DFT results

| Compound | Symmetry | Case | Theory | Remark | Result | measured |
|---|---|---|---|---|---|---|
| FeCoMn<sub>2</sub> | F-43m | - | GGA-PBE | - | unit-cell parameter a 5.673 Å; theoretical density 8.173 g/cm3; average nearest-neighbour interatomic distance 2.457 Å; shortest interatomic contact 2.457 Å | - |
| FeSi-type RuSi | P213 | (001) surface, 9.4 Å film | GGA-PBEsol | - | work function Φ 4.69 eV | - |
| NbMoN<sub>2</sub> | Pmm2 | - | PBE+rVV10L | - | enthalpy of formation -0.87 eV/atom | - |
| Bi<sub>2</sub>O<sub>2</sub>Se (bismuth oxyselenide) | I4/mmm | (1 0 1) facet, 11.2 Å thick layer | GGA-PBE | - | calculated smallest valence-to-conduction band gap at the same k-point 1.505 eV | - |
| InAlAsBi | Pmm2 | neutral Bi on the Al site, 32-atom host supercell, chemical potentials taken from the elemental phases | RPBE | doubtful: it includes the strain energy of another functional's geometry | formation energy 1.50 eV | - |
| In<sub>2</sub>AsSb(11-20) surface | P3m1 | 4.4 Å thick layer | GGA-PBEsol | - | average nearest-neighbour interatomic distance 2.639 Å; separation of the film's two opposite outermost atomic planes 3.092 Å; shortest interatomic contact 2.589 Å | - |
| Zn4HfSiO8 | I-4 | neutral Zn interstitial, 28-atom cell, from the pure elements | MACE-MPA-0 (machine-learned potential) | - | formation energy 2.65 eV | - |
| ScTaC<sub>2</sub> | R-3m | neutral O at an interstitial site, 28-atom host supercell, chemical potentials taken from the elemental phases | GGA-PBEsol | - | formation energy 0.41 eV | - |
| TiMoAlC | P-6m2 | neutral Al-on-Mo antisite, 32-atom cell | LDA | - | mean outward relaxation of the nearest neighbours around the defect 0.011 Å; largest displacement of a host atom 0.029 Å | - |
| TiMoP2 | Imm2 | (010) surface, 9.8 Å film | GGA-PBEsol | - | work function Φ 4.66 eV | - |
| zinc blende SiGe | F-43m | - | GFN1-xTB (tight binding) | - | maximum phonon frequency at Γ (simulation cell) 332.1 cm⁻¹; mixing energy relative to Ge and Si in the Fd-3m structure -50.24 meV per atom | - |
| Zr<sub>3</sub>Te<sub>2</sub>S(10-10) surface | R32 | 7.4 Å thick layer | r²SCAN+SOC | doubtful: it includes the strain energy of another functional's geometry | specific surface energy 1.08 J m⁻² | - |
| Ge<sub>3</sub>C | P3m1 | neutral Ge on the C site (site 1 of 2), 32-atom supercell | LDA | - | density of electronic states g(E) within roughly 0.4 eV on either side of the Fermi level 0.136 states/eV per atom | - |
| B<sub>2</sub>PN | Pmc2<sub>1</sub> | - | GFN1-xTB (tight binding) | - | calculated VBM–CBM gap 2.65 eV | - |
| Y<sub>2</sub>Ni<sub>2</sub>BiSb(11-20) surface | R3m | 9.1 Å thick layer | BLYP | - | EA 2.80 eV | - |
| MgTa2O6 | P42/mnm | (001) surface, 9.2 Å film | HSE06@PBE | - | calculated smallest valence-to-conduction band gap at the same k-point 4.596 eV | MgTa2O6 (P42/mnm): optical gap 4.28 eV (at an unstated temperature, from the absorption edge in transmission, on a single crystal) |
| TiNbGe<sub>2</sub>(0 1 0) surface | Cmmm | 4.7 Å thick layer | GGA-PBEsol | - | density of electronic states g(E) within roughly 0.2 eV on either side of the Fermi level 0.683 states/eV per atom | - |
| InGaAlP3 | Imm2 | Sn substituting for P (next to 2 Al and 2 In), 1 in 15 | LDA | doubtful | total spin magnetic moment of the cell 0.000 Bohr magnetons; largest local magnetic moment (spin contribution) 0.000 Bohr magnetons | - |
| NaAlGe | P4/nmm | (100) surface, 10.4 Å film | GGA-PBEsol | - | average nearest-neighbour interatomic distance 2.742 Å; separation of the film's two opposite outermost atomic planes 8.519 Å; shortest interatomic contact 2.487 Å | - |
| Ti3ZrO8 | Pmm2 | neutral O vacancy (site 5 of 6), 48-atom cell | r²SCAN | - | total spin magnetic moment of the cell 2 Bohr magnetons; largest local magnetic moment (spin contribution) 0.455 Bohr magnetons | - |
| Al2AsP | P4/mmm | - | PBE+D3(BJ) | - | mean atomic volume 16.9 A^3/atom | - |
| W<sub>2</sub>V<sub>2</sub>S<sub>5</sub>Te<sub>3</sub> | Cm | - | r²SCAN+rVV10 | doubtful: it includes the strain energy of another functional's geometry | enthalpy of formation -0.69 eV/atom | - |
| NiAl (nickel monoaluminide) | - | thin film exposing the (110) face, ~10 Å thick | GGA-PBEsol | - | work function Φ 4.85 eV | - |
| GaAl2P2As | Imm2 | (010) surface, 11.7 Å film | GGA-PBEsol | - | specific surface energy 1.02 J m⁻² | - |
| LiFeAs (lithium iron arsenide) | P4/nmm | - | GGA-PBE | - | mean atomic volume 14.7 A^3/atom | volume 14.94 Å³/atom (100 K, diffraction) |
| Hg5Se4Te | I-4m2 | (100) surface, 8.8 Å film | PBEsol+D3 | - | calculated smallest valence-to-conduction band gap at the same k-point 0.758 eV | - |
| 4H-carborundum(10-10) surface | - | H-terminated 8.0 Å slab | PW91 | doubtful: it includes the strain energy of another functional's geometry | E<sub>surf</sub> with the bulk solid and H<sub>2</sub> molecules as reference states -0.086 J m⁻² | - |
| LaMnSi | P4/nmm | - | GGA-PBE | - | unit-cell parameter a 4.009 Å; unit cell dimension c 7.802 Å | a = 4.181 Å |
| ThBiSe(0 0 1) surface | P4/nmm | 8.7 Å thick layer | r²SCAN | - | work function Φ 3.27 eV | - |
| HfZrWMo<sub>3</sub> | R3m | Re replacing Mo, substituted fraction x = 1/12 | r²SCAN | doubtful: it includes the strain energy of another functional's geometry | substitution energy E<sub>sub</sub> -0.60 eV | - |
| InGaSe<sub>2</sub> | - | Pb replacing In in a sheet, substituted fraction x = 1/9 | GGA-PBEsol | doubtful | work function Φ 4.59 eV | - |
| 1T-titanium(IV) selenide | P-3m1 | two-dimensional crystal, 1 ML | optB88-vdW | - | density of electronic states g(E) within roughly 0.2 eV on either side of the Fermi level 0.235 states/eV per atom | - |